Within WC, NbAgCo3Ni [R3m] (+1.5% biaxial strain in the (0001) plane) is found to have a net magnetization of 0.46 μB/atom.
Within GGA-PBEsol, FeAuF6 [R-3] (-1.6% biaxial strain in the (10-10) plane) is found to have a net magnetization of 0.38 μB/atom.
tetragonal CrLiBr4 [#82] was studied in HSE, where its net magnetization equals 0.00 μB/atom.
fct PtCo (+1% uniaxial strain along [001]) was studied in TM, where its net magnetization equals 1.13 μB/atom. In the lab, unstrained PtCo (P4/mmm) shows a net moment of 1.2 μB/atom.
Within HSE, monoclinic NbCrSr2O6 [#12] (at 4 GPa) (remark: not the ground state) is found to have a net magnetization of 0.30 μB/atom.
Within SCAN+rVV10, tetragonal GaNiRuMn [#119] is found to have a net magnetization of 1.03 μB/atom.
Within PBEsol+U, monoclinic NiCu2SiO4 [#10] (+1.6% uniaxial strain along [001]) is found to have a net magnetization of 0.25 μB/atom.
orthorhombic Pt3MnO6 [#65] was studied in HSE (remark: not the ground state), where its net magnetization equals 0.50 μB/atom.
orthorhombic GaRhCo5Mo [#47] was studied in GGA-PBEsol, where its net magnetization equals 0.05 μB/atom.
CuAu-I-type platinum manganese was studied in GGA-PBEsol, where its net magnetization equals 0.00 μB/atom.
cesium sodium iron chloride double perovskite (+2.25% shear strain between [001] and [110]) was studied in LDA, where its net magnetization equals 0.50 μB/atom.
cubic Tl2MoNaF6 [#225] (-1% biaxial strain in the (111) plane) was studied in r²SCAN, where its net magnetization equals 0.30 μB/atom.
rhombohedral Mo2VTiO6 [#146] (+3.6% biaxial strain in the (0001) plane) was studied in GGA-PBEsol (remark: doubtful: it relaxed to a cell whose proportions differ from the given one's by over 8%), where its net magnetization equals 0.10 μB/atom.
Within r2SCAN+rVV10, trigonal Mn3LiS4F2 [#164] (-1% uniaxial strain along [11-20]) is found to have a net magnetization of 1.20 μB/atom.
orthorhombic FeAs2O [#26] was studied in r2SCAN+rVV10, where its net magnetization equals 0.00 μB/atom.
Within r²SCAN, orthorhombic AlSn2Mn3 [#65] (remark: not the ground state; doubtful: two programs disagree under PBEsol) is found to have a net magnetization of 1.81 μB/atom.